Calculated properties

- ZrAl5C6 (space group C2/m), +3% shear strain between [010] and [001]: SevenNet-l3i5 (machine-learned potential) strain energy per atom 2.270 meV/atom, shear stress τ 2.276 GPa
- VMnP2S6 (space group C2): r2SCANh magnetic moment per atom 0.20 μB/atom
- Sr2CrCoO6 (space group P4/mmm): PET-OMat-S (machine-learned potential) lowest zone-center optical phonon frequency (negative if imaginary) 107.4 1/cm
- cubic barium zirconate (space group Pm-3m), at 8 GPa, starting from the R3m structure: WC calculated bandgap energy 3.24 eV [experiment: BaZrO3 (Pm-3m) at ambient pressure: band gap = 5.02 eV (powder, diffuse reflectance)]
- ordered Hf0.5Zr0.5 (space group P-6m2), under biaxial strain of -1.5% in the (0001) plane: GGA-PBEsol DOS within ~0.2 eV of EF 0.921 states/eV per atom, mean biaxial stress (tension positive) -2.768 GPa
- CrMnP2 (space group P-3m1), at the lattice parameters of CrMnAs2: GGA-PBE avg. NN distance rNN 2.526 Å, ⟨dNN⟩ (P site, 6-fold coordination) 2.527 Å
- Li2BaMgAsPO8 (space group P3): revPBE+D3(BJ) calculated bandgap energy 4.61 eV
- Zr4CN3 (space group Cmmm), +0.75% biaxial strain in the (001) plane: GGA-PBE atomic volume 12.5 Å³/atom
- La3Zn (space group Pm-3m): GGA-PBEsol lowest zone-center optical phonon frequency (negative if imaginary) -52.88 1/cm
- α-SnO (space group P4/nmm): r2SCAN+rVV10 atomic volume 17.2 Å³/atom [experiment: volume = 17.48 Å³/atom (diffraction)]
- FeCoP (space group Amm2): MACE-MPA-0 (machine-learned potential) atomic volume 10.8 Å³/atom
- ZrNbSiGe (space group Pmmm): GGA-PBEsol enthalpy of formation -0.47 eV atom⁻¹